Simulation summary

Calculations on LaAuGa (P63/mmc, No. 194) with GGA-PBEsol (remark: without LO-TO splitting) yield a maximum zone-center phonon frequency (no LO-TO splitting) of 180 cm⁻¹.

With GGA-PBEsol, we obtain for half-Heusler YNiSb (+1.2% (001) biaxial strain) (remark: without LO-TO splitting) a maximum zone-center phonon frequency (no LO-TO splitting) of 202 cm⁻¹.

With CHGNet 0.3.0 (machine-learned potential), we obtain for cubic zirconium nitride (remark: without LO-TO splitting) a maximum zone-center phonon frequency (no LO-TO splitting) of 248 cm⁻¹.

Calculations on Na2HgO2 (I4/mmm, No. 139) with PET-OMAD-S (machine-learned potential) (remark: without LO-TO splitting) yield a maximum zone-center phonon frequency (no LO-TO splitting) of 625 cm⁻¹.

Calculations on wurtzite magnesium telluride with GGA-PBEsol (remark: without LO-TO splitting) yield a maximum zone-center phonon frequency (no LO-TO splitting) of 261 cm⁻¹.

Calculations on B2 ScAg with PET-OMAD-S (machine-learned potential) (remark: without LO-TO splitting) yield a maximum zone-center phonon frequency (no LO-TO splitting) of 171 cm⁻¹.

Calculations on Al3Sb2As (I-4m2, No. 119) with PET-MAD-S 1.6 (machine-learned potential) (remark: without LO-TO splitting) yield a maximum zone-center phonon frequency (no LO-TO splitting) of 350 cm⁻¹.

With GGA-PBEsol, we obtain for B1 barium sulfide (-2.4% (110) biaxial strain) (remark: without LO-TO splitting) a maximum zone-center phonon frequency (no LO-TO splitting) of 180 cm⁻¹. As measured, unstrained BaS (Fm-3m) has a highest zone-centre phonon of 150 cm⁻¹ (infrared reflection TO mode).

Calculations on Cd2HgSSe2 (I-4m2, No. 119) with GGA-PBEsol (remark: without LO-TO splitting) yield a maximum zone-center phonon frequency (no LO-TO splitting) of 252 cm⁻¹.

With BLYP, we obtain for B2 cobalt aluminide (+1.5% strain applied along the [110] axis) (remark: without LO-TO splitting) a maximum zone-center phonon frequency (no LO-TO splitting) of 299 cm⁻¹.

Calculations on cubic diamond (carbon) (at 9 gigapascals) with PET-OMAD-S (machine-learned potential) (remark: without LO-TO splitting) yield a maximum zone-center phonon frequency (no LO-TO splitting) of 1301 cm⁻¹. Measurements on C (diamond, Fd-3m) at ambient pressure find a highest zone-centre phonon of 1331 cm⁻¹ (Raman).

With PET-OMAD-S (machine-learned potential), we obtain for Nb2TiC3 (Immm) (remark: without LO-TO splitting) a maximum zone-center phonon frequency (no LO-TO splitting) of 631 cm⁻¹.

With GGA-PBEsol, we obtain for In3BSb4 (P-43m, No. 215) (remark: without LO-TO splitting) a maximum zone-center phonon frequency (no LO-TO splitting) of 450 cm⁻¹.

Calculations on wurtzite gallium nitride (P63mc, No. 186) (-2% strain applied along the [0001] axis) with GGA-PBEsol (remark: without LO-TO splitting) yield a maximum zone-center phonon frequency (no LO-TO splitting) of 695 cm⁻¹. As measured, unstrained GaN (P63mc) has a highest zone-centre phonon of 692 cm⁻¹ (300 K, inelastic x-ray scattering).

Calculations on antifluorite lithium sulfide (Fm-3m, No. 225) (-1.5% (110) biaxial strain) with GGA-PBEsol (remark: without LO-TO splitting) yield a maximum zone-center phonon frequency (no LO-TO splitting) of 405 cm⁻¹. As measured, unstrained Li2S (Fm-3m) has a highest zone-centre phonon of 373 cm⁻¹ (powder, Raman spectroscopy).

With PET-OMAD-S (machine-learned potential), we obtain for AgMo3 (P4/mmm, No. 123) (remark: without LO-TO splitting) a maximum zone-center phonon frequency (no LO-TO splitting) of 228 cm⁻¹.

Calculations on monoclinic zirconia (at 3 gigapascals) with PET-OMAD-S (machine-learned potential) (remark: without LO-TO splitting) yield a maximum zone-center phonon frequency (no LO-TO splitting) of 726 cm⁻¹. Measurements on ZrO2 (monoclinic, P21/c) at ambient pressure find a highest zone-centre phonon of 753 cm⁻¹ (powder, Raman spectroscopy).

With GGA-PBEsol, we obtain for HfSiC2 (R3m, No. 160) (-1.2% (0001) biaxial strain) (remark: without LO-TO splitting) a maximum zone-center phonon frequency (no LO-TO splitting) of 789 cm⁻¹.

Calculations on BGaP2 (P-4m2) with DFT-LDA (remark: without LO-TO splitting) yield a maximum zone-center phonon frequency (no LO-TO splitting) of 684 cm⁻¹.

Calculations on LuVSe4 (I41/amd, No. 141) with GGA-PBEsol (remark: without LO-TO splitting) yield a maximum zone-center phonon frequency (no LO-TO splitting) of 394 cm⁻¹.

With MACE-MPA-0 (machine-learned potential), we obtain for TaAs2 (tantalum diarsenide) (I4/mmm, No. 139) (remark: without LO-TO splitting) a maximum zone-center phonon frequency (no LO-TO splitting) of 200 cm⁻¹. When TaAs2 (C2/m) is measured, the highest zone-centre phonon is 286 cm⁻¹ (by Raman scattering, on a single crystal).

With PET-MAD-S 1.6 (machine-learned potential), we obtain for AlB2-type yttrium diboride (+1.5% biaxial strain parallel to (10-10), zero out-of-plane strain) (remark: without LO-TO splitting) a maximum zone-center phonon frequency (no LO-TO splitting) of 589 cm⁻¹.

With GGA-PBEsol, we obtain for Rb2PdC2 (P-3m1, No. 164) (remark: without LO-TO splitting) a maximum zone-center phonon frequency (no LO-TO splitting) of 1823 cm⁻¹. Measurements on it find a highest zone-centre phonon of 1842 cm⁻¹ (powder, Raman).

Calculations on Ga2AlP3 (Imm2, No. 44) with GGA-PBEsol (remark: without LO-TO splitting) yield a maximum zone-center phonon frequency (no LO-TO splitting) of 434 cm⁻¹.